Simulation summary

With DFT-LDA, we obtain for the (11-20) surface of InGaAlN3 (space group P3m1) (8.2 Å film) (remark: doubtful: it includes the strain energy of another functional's geometry) a surface formation energy of 1.72 J m-2.

Calculations on a P_S center (next to 3 Ta) in MoS2Se2Ta (space group P3m1) (1/8 substitution) with PBE+D3(BJ) yield a density of states within about 0.4 eV of the Fermi energy of 0.363 states/eV per atom.

Calculations on a Sb_S center (site 1 of 2) in a sheet of ordered GeS0.5Se0.5 (12.5% Sb-doped) with DFT-LDA yield a work function Φ of 4.56 eV.

With DFT (r2SCAN), we obtain for the lithium titanium oxide LiTi2O4 (space group I41/amd) a density of states within about 0.4 eV of the Fermi energy of 0.343 states/eV per atom.

Calculations on a Sc_Hf center (site 2 of 2) in ordered Hf0.8Ti0.2C (space group C2/m) (1/12 substitution) with MACE-MPA-0 (machine-learned potential) yield a substitution energy of 1.14 eV.

With DFT (PBE), we obtain for PdSbSe (space group P213) a density of states within about 0.4 eV of the Fermi energy of 0.418 states/eV per atom.

Calculations on ordered W0.75Mo0.25 (space group Cmmm) with DFT (PBEsol) yield an a of 3.149 angstrom, a b lattice parameter of 4.462 angstrom and a cell parameter along the c axis of 17.80 angstrom.

Calculations on Cd5PbS4SeTe (space group Cm) with DFT (PBEsol) yield an average electron effective mass of 0.34 m0.

With DFT (PBEsol), we obtain for the (10-10) surface of CsMgCl3 (space group P63/mmc) (18.7 Å film) a calculated energy gap of 5.16 eV. Experiment gives bulk CsMgCl3 (P63/mmc) a band gap of 8.5 eV.

Calculations on a sheet of TaMoSe4 with rVV10 yield a work function Φ of 5.50 eV.

With HSEsol, we obtain for orthorhombic tridymite (silicon dioxide) (space group C2221) a calculated min. direct gap of 7.256 eV. Experimentally, SiO2 (P42/mnm) has an optical gap of 8.75 eV (single crystal, 290 K, optical absorption threshold).

Calculations on Bi5SbTe9 (space group Cm) with r2SCAN+D3(BJ) yield a calculated min. direct gap of 0.640 eV.

Calculations on a (11-20)-oriented surface of vanadium cobalt nickel silicide VCoNiSi3 (space group R3m) (7.6 Å thick layer) with DFT (PBE) yield a work function Φ of 4.63 eV.

Calculations on an In_Mg center in calcium magnesium hafnium phosphide CaMgHf2P4 (space group P4/mmm) (1/8 substitution) with PET-MAD-S 1.6 (machine-learned potential) yield a substitution energy of 1.36 eV.

With DFT (PBE), we obtain for a (100)-oriented surface of BS3Sc (space group I-4m2) (6.8 Å thick layer) a CBM depth below vacuum of 5.87 eV.

With DFT (PBE), we obtain for ordered W0.5Mo0.5O3 (space group Pmn21) an average electron effective mass of 0.76 m0.